FeAgGe4 [I4/mcm, #140]
functional: GGA-PBE
max. atomic spin moment ms: 0.610 Bohr magnetons

MnSnS2 [C2/m]
functional: GGA-PBE
max. atomic spin moment ms: 4.223 Bohr magnetons

WTa5Cr2N8 [C2/m, #12]
functional: HSE
max. atomic spin moment ms: 2.022 Bohr magnetons

NiO [R-3m], +1.5% uniaxial strain along [11-20]
functional: GGA-PBEsol
max. atomic spin moment ms: 1.266 Bohr magnetons
total energy per atom referenced to zero strain: 1.098 meV/atom
uniaxial stress (+ tensile, − compressive): 2.633 GPa
expt.: unstrained NiO (NaCl type, rhombohedrally distorted, R-3m): ordered moment 1.8 μB (for Ni)

FeAlF5 [Immm, #71], +2.25% strain along the [010] axis, no transverse cell relaxation
functional: vdW-DF2
max. atomic spin moment ms: 3.699 Bohr magnetons
total energy per atom referenced to zero strain: 2.556 meV/atom
uniaxial stress (+ tensile, − compressive): 2.878 GPa

Ba2Cr2MnO8 [C2/m, #12]
functional: r²SCAN
max. atomic spin moment ms: 2.940 Bohr magnetons

MnGeO3 [R3c]
functional: HSEsol
remark: not the ground state
max. atomic spin moment ms: 4.571 Bohr magnetons
expt.: MnGeO3 (orthopyroxene (enstatite type), Pbca): ordered moment 4.37 μB (for Mn, 1.1 K, first Mn sublattice, neutron diffraction)

CaGd2OS3 [Pnma, #62]
functional: PBE+U
max. atomic spin moment ms: 6.860 Bohr magnetons

PbFe2O4 [Cc, #9]
functional: GGA-PBE
max. atomic spin moment ms: 3.525 Bohr magnetons

BaMnS3 [P63/mmc, #194], magnetic ordering: ferromagnetic
functional: GGA-PBE
max. atomic spin moment ms: 2.797 Bohr magnetons

ZrVN2 [P4/mmm, #123]
functional: LDA
remark: doubtful
max. atomic spin moment ms: 0.000 Bohr magnetons

LiLaMn2F8 [I422, #97]
functional: PBE+U
max. atomic spin moment ms: 4.690 Bohr magnetons

Fe23B3C3 [R3m, #160]
functional: GGA-PBE
max. atomic spin moment ms: 2.750 Bohr magnetons

VCl3, sheet
functional: HSE03
remark: not the ground state
max. atomic spin moment ms: 1.878 Bohr magnetons

BaMnSb2 [I4/mmm, #139], at p = 1 GPa
functional: WC
max. atomic spin moment ms: 3.786 Bohr magnetons
expt.: BaMnSb2 (I4/mmm): ordered moment 3.95 μB (for Mn, at 4 K, by neutron diffraction, on a single crystal)

InSbNi2O6 [R3, #146]
functional: PBE+U
max. atomic spin moment ms: 1.770 Bohr magnetons
expt.: ordered moment 1.89 μB (trigonal corundum-related Ni3TeO6 type, for Ni, 1.7 K, neutron powder diffraction)